Computed values

Task: estimate the r²SCAN result for Sr2Ca2AsBiO in I4mm (-1.5% biaxial strain in the (110) plane).
Answer: onset of strong absorption (10 per μm) 2.388 eV, reflectance at 589 nm 27.99 %, refractive index at 589 nm 3.231, refractive index at 193 nm 1.361 and extinction coefficient at 193 nm 1.884

Q: What does r²SCAN give for InTaP2O8 in C2/m?
A: The onset of strong absorption (10 per μm) is 4.428 eV, the reflectance at 589 nm is 10.04 %, the refractive index at 589 nm is 1.927, the extinction coefficient at 589 nm is 0.000, the refractive index at 193 nm is 1.637 and the extinction coefficient at 193 nm is 0.975.

Q: What does r²SCAN give for Li3BiSe4 in I-42m?
A: The onset of strong absorption (10 per μm) is 1.228 eV, the reflectance at 589 nm is 25.48 %, the refractive index at 589 nm is 2.353, the extinction coefficient at 589 nm is 1.178, the refractive index at 193 nm is 1.963 and the extinction coefficient at 193 nm is 0.761.

Q: What does mBJ give for skippenite (Bi2Se2Te) in R-3m (+2.4% uniaxial strain along [0001])?
A: The onset of strong absorption (10 per μm) is 1.682 eV, the reflectance at 589 nm is 54.00 %, the refractive index at 589 nm is 5.719, the extinction coefficient at 589 nm is 2.142, the refractive index at 193 nm is 0.943 and the extinction coefficient at 193 nm is 1.579.

Task: estimate the HSE06 result for Y2Ga4ScAlN8 in Amm2 (-1% uniaxial strain along [001]).
Answer: onset of strong absorption (10 per μm) 4.242 eV, reflectance at 589 nm 16.66 %, refractive index at 589 nm 2.379, extinction coefficient at 589 nm 0.000, refractive index at 193 nm 2.731 and extinction coefficient at 193 nm 1.548

Q: What does TASK give for B20 RuGe in P213 (+1.5% uniaxial strain along [001], other dimensions held)?
A: The onset of strong absorption (10 per μm) is 0.432 eV, the reflectance at 589 nm is 50.82 %, the refractive index at 589 nm is 4.946, the extinction coefficient at 589 nm is 2.207, the refractive index at 193 nm is 2.614 and the extinction coefficient at 193 nm is 2.564.

Task: estimate the PBEsol result for AlHf2NbO8 in I-4m2 (-1.6% biaxial strain in the (001) plane).
Answer: onset of strong absorption (10 per μm) 4.088 eV, reflectance at 589 nm 14.33 %, refractive index at 589 nm 2.218, extinction coefficient at 589 nm 0.000, refractive index at 193 nm 2.535 and extinction coefficient at 193 nm 1.025

Q: What does evGW0@PBEsol give for epsilon-Bi2O3 in Pccn (-1% uniaxial strain along [100])?
A: The onset of strong absorption (10 per μm) is 4.026 eV, the reflectance at 589 nm is 16.24 %, the refractive index at 589 nm is 2.350, the extinction coefficient at 589 nm is 0.000, the refractive index at 193 nm is 2.382 and the extinction coefficient at 193 nm is 1.596.
Experimentally, unstrained Bi2O3 (monoclinic, P21/c) has a refractive index of 2.45 (at 589 nm, only one index listed).

Task: estimate the HSE06 result for Ag4C4N4Te3S in Pm (+1.5% isotropic strain within the (001) plane).
Answer: onset of strong absorption (10 per μm) 3.427 eV, reflectance at 589 nm 14.17 %, refractive index at 589 nm 2.207, refractive index at 193 nm 1.570 and extinction coefficient at 193 nm 1.373

Q: What does r²SCAN give for MgTiO3 in R-3c?
A: The onset of strong absorption (10 per μm) is 3.251 eV, the reflectance at 589 nm is 18.24 %, the refractive index at 589 nm is 2.491, the extinction coefficient at 589 nm is 0.000, the refractive index at 193 nm is 2.036 and the extinction coefficient at 193 nm is 1.067.
Experiment gives MgTiO3 (geikielite (hexagonal), R-3) a refractive index of 2.19 (mean index).

Task: estimate the r2SCAN0 result for LaAlSe2 in Cm (under an applied pressure of 1.5 GPa).
Answer: onset of strong absorption (10 per μm) 2.507 eV, reflectance at 589 nm 32.51 %, refractive index at 589 nm 3.650, extinction coefficient at 589 nm 0.100, refractive index at 193 nm 2.668 and extinction coefficient at 193 nm 2.091

Task: estimate the HSE06 result for MoTe2 in P-6m2 (at 2 GPa).
Answer: onset of strong absorption (10 per μm) 1.684 eV, reflectance at 589 nm 46.71 %, extinction coefficient at 589 nm 1.486, refractive index at 193 nm 1.202 and extinction coefficient at 193 nm 2.036
As measured, MoTe2 (2H, P63/mmc) at ambient pressure has a refractive index of 4.84 (at 1550 nm, in the basal plane, spectroscopic ellipsometry).